Calculated properties

platinum silicide (PtSi) in No. 186 was studied in DFT-r2SCAN, where its volume equals 19 Å³ per atom. In the lab, PtSi (Pnma) shows a volume of 14.95 Å³/atom (diffraction).
TaCoW2 in F-43m was studied in DFT-PBEsol (remark: not the ground state), where its formation energy equals 0.1 eV per atom.
Within DFT (LDA), Ge2As2Te5 in No. 164 (-0.8% isotropic strain within the (0001) plane) is found to have an energy relative to the unstrained cell of 1.190 meV/atom and a mean in-plane stress, positive in tension of -0.828 GPa.
Within rev-vdW-DF2, niobium phosphide (NbP) in No. 194 is found to have a volume of 19 Å³ per atom.
fcc Fe in Fm-3m was studied in DFT-PBE (remark: not the ground state; doubtful: the run may have ended in a false, metastable or unconverged electronic or spin state), where its density equals 8.774 g/cm³, its mean distance to the nearest neighbour equals 2.463 Å, its lattice constant a equals 3.484 Å and its mean distance from the Fe site to its 12 nearest neighbours equals 2.463 Å. Experimentally, it has a density of 7.65 g/cm³ (γ, fcc, high-temperature phase) and a = 3.647 Å (γ, fcc, above 912 C).
AgZnBiS4 in I-4 (at 0.5 GPa) was studied in DFT-r2SCAN, where its volume equals 25 Å³ per atom.
Within DFT (LDA), selenium (Se) in No. 12 (pressure: 3 GPa) is found to have a volume of 21 Å³ per atom. As measured, Se (P21/c) at ambient pressure has a volume of 29.81 Å³/atom (299 K, diffraction).
PtIn4 in Im-3m was studied in DFT (LDA), where its formation energy equals -0.1 eV per atom.
RbYCr2O6 in No. 123 (-3.6% [100] uniaxial strain) was studied in DFT (LDA) (remark: doubtful: it includes the strain energy of another functional's geometry), where its energy relative to the unstrained cell equals -1.405 meV/atom.
NaNbNCl in No. 187 was studied in DFT-PBEsol, where its volume equals 15 Å³ per atom.
Al2PBi in No. 166 was studied in DFT-PBEsol, where its volume equals 20 Å³ per atom.
Ag6CS in P-6m2 was studied in DFT-PBE, where its volume equals 17 Å³ per atom.
CrFeCoSi in No. 216 (pressure: 20 GPa) was studied in DFT-r2SCAN (remark: doubtful), where its net magnetic moment equals 0.7 μB per atom. As measured, CrFeCoSi (alloy, Fm-3m) at ambient pressure has a saturation moment per atom of 0.705 μB (saturation magnetization).
Within MACE-MPA-0 (machine-learned potential), ReWS3Se in No. 156 (remark: doubtful: it includes the strain energy of another functional's geometry) is found to have a formation energy of -0.5 eV per atom.
Within DFT-PBE, gallium oxide (Ga2O3) in No. 160 (cell parameters taken from Al2O3) is found to have a calculated band gap of 2.9 eV. Measurements on unstrained Ga2O3 (β) find a band gap of 4.6 eV (bulk sample, REELS).
boron nitride (BN) in No. 216 (+2.4% [110] uniaxial strain) was studied in DFT-HSE06, where its calculated band gap equals 5.5 eV. Experimentally, unstrained BN (zincblende, F-43m) has a band gap of 6.4 eV (300 K, indirect).
Within PBE+D3(BJ), ScTaCl8 in No. 3 (+1% isotropic strain within the (001) plane) (remark: doubtful) is found to have a lattice constant b of 7.366 Å and a lattice constant c of 6.238 Å.
Within SevenNet-l3i5 (machine-learned potential), TiSi2O6 in No. 21 (P2 ordered phase, 67% dissimilar pairs) is found to have a volume of 16 Å³ per atom.
Zr2RuNiSi2 in R-3m was studied in DFT (LDA), where its calculated band gap equals 0.0 eV.
Within DFT-PBE, trimolybdenum phosphide (Mo3P) in No. 121 (+0.5% isotropic strain within the (001) plane) is found to have a lattice constant a of 9.883 Å, a lattice constant c of 4.822 Å, a density of 8.992 g/cm³, a mean distance to the nearest neighbour of 2.478 Å, a shortest distance from Mo to its first shell of neighbours of 2.448 Å and a longest distance from Mo to its first shell of neighbours of 3.210 Å. As measured, unstrained Mo3P (tetragonal, I-42m) has a density of 9.14 g/cm³. As measured, unstrained Mo3P (α-V3S type, I-42m) has a = 9.794, c = 4.827 Å.
HfZr2N3 in Cm (+2.4% uniaxial strain along [001]) was studied in DFT-r2SCAN, where its volume equals 12 Å³ per atom.
AgIn4AuSn4 in No. 5 was studied in PBEsol+D3(BJ), where its density of states within about 0.2 eV of the Fermi level equals 0.433 states/eV per atom.
LaTiSc2O6 in No. 164 was studied in SevenNet-0 (machine-learned potential), where its shear modulus (Hill average) equals 37.12 GPa, its Young's modulus (Hill average) equals 102.3 GPa, its elastic constant C11 equals 193.6 GPa, its elastic constant C12 equals 135.5 GPa, its elastic constant C13 equals 120.4 GPa and its elastic constant C33 equals 149.1 GPa.
Within DFT-PBE, HfZrSn2S8 in No. 12 (+1% [010] uniaxial strain) (remark: doubtful: the gap is so narrow that the bands may be inverted) is found to have a mean electron effective mass of 0.18 electron masses.
Zr3SnO8 in No. 121 was studied in PBE+rVV10L, where its calculated smallest direct gap equals 3.749 eV.
Within DFT (LDA), Al2NP in No. 164 is found to have a volume of 11 Å³ per atom.
Within PET-MAD-S 1.6 (machine-learned potential), FeSi-type RuSi in P213 is found to have a bulk modulus of 162 GPa.
Within PBE+D3(BJ), W2SSe3 in No. 31 (-2.25% isotropic strain within the (001) plane) is found to have a hole mass (harmonic mean over directions) of 0.931 m_e, an energy relative to the unstrained cell of 16.09 meV/atom and a mean in-plane stress, positive in tension of -6.092 GPa.
Pt3PdGeSi3 in No. 6 (-0.5% isotropic strain within the (100) plane) was studied in PET-OMAD-S (machine-learned potential), where its volume equals 15 Å³ per atom.
TaNb7N8 in No. 25 was studied in DFT-r2SCAN, where its density of states within about 0.4 eV of the Fermi level equals 0.175 states/eV per atom.
Within MACE-MPA-0 (machine-learned potential), M'-YTaO4 in P2/c (started as Pc) is found to have an energy relative to the P2/c structure of 0.00 meV/atom.
Na2CdSe2 in Ibam (on the lattice of Na2ZnSe2) was studied in DFT-PBEsol, where its lowest optical phonon at the zone centre (negative if imaginary) equals 55.10 cm⁻¹, its mean electronic relative permittivity equals 5.568 and its long-wavelength refractive index (mean over directions) equals 2.360.